Calculated properties

Task: estimate the MACE-MPA-0+D3(BJ) (machine-learned potential) result for ZnWO4 (F-43m) (on the lattice of ZnTeO4).
Answer: incompressibility 53 GPa
Experimentally, unstrained ZnWO4 (wolframite, P2/c) has a bulk modulus of 145 GPa.

Q: What does PET-OMat-S (machine-learned potential) give for InGaAlP3 (Imm2)?
A: The incompressibility is 72 GPa.

Q: What does MACE-MPA-0 (machine-learned potential) give for CaCo2PAs (I4mm) (remark: doubtful: it relaxed to a cell whose proportions differ from the given one's by over 8%)?
A: The incompressibility is 60 GPa.

Task: estimate the PET-MAD-S 1.6 (machine-learned potential) result for MgSnN2 (P3m1).
Answer: incompressibility 126 GPa

Task: estimate the PET-OMat-S (machine-learned potential) result for CoBi2FeO6 (C2/m).
Answer: incompressibility 118 GPa

Task: estimate the PET-OMAD-S (machine-learned potential) result for Li4Cl3Br (Cmmm).
Answer: incompressibility 34 GPa

Q: What does GGA-PBEsol give for TlBr (Fm-3m) (on the lattice of TlI)?
A: The incompressibility is 9 GPa.
As measured, unstrained TlBr (CsCl type, Pm-3m) has a bulk modulus of 21.3 GPa (300 K, isothermal, converted from adiabatic value).

Q: What does PET-OMAD-S (machine-learned potential) give for Ta3NbC4 (C2/m)?
A: The incompressibility is 300 GPa.

Q: What does GFN1-xTB (tight binding) give for Ga4SbAs3 (P-43m)?
A: The incompressibility is 56 GPa.

Q: What does r²SCAN give for SnO (Fm-3m)?
A: The incompressibility is 107 GPa.
Experiment gives SnO (P4/nmm) a bulk modulus of 35 GPa.

Q: What does SevenNet-0 (machine-learned potential) give for In5P3Bi2 (I-4m2) (on the lattice of In5P3Sb2)?
A: The incompressibility is 46 GPa.

Task: estimate the non-SCC DFTB (tight binding) result for 21R-SiC (R3m).
Answer: incompressibility 198 GPa
Experiment gives SiC (zinc blende (3C, beta), F-43m) a bulk modulus of 225 GPa (quoted earlier experiment).

Q: What does MACE-MPA-0 (machine-learned potential) give for TiN (Fm-3m) (in the TiC lattice)?
A: The incompressibility is 202 GPa.
When unstrained TiN (Fm-3m) is measured, the bulk modulus is 270 GPa (polycrystal, 298 K).

Task: estimate the PET-OMAD-S (machine-learned potential) result for Ag6ZnMg (P4/mmm).
Answer: incompressibility 100 GPa

Q: What does GGA-PBEsol give for rocksalt InN?
A: The incompressibility is 180 GPa.
Experiment gives InN (Fm-3m) a bulk modulus of 163 GPa (rock-salt, high-pressure phase, zero-pressure value, energy-dispersive XRD).

Task: estimate the PET-OMat-S (machine-learned potential) result for Co2FeAl (Cmcm).
Answer: incompressibility 182 GPa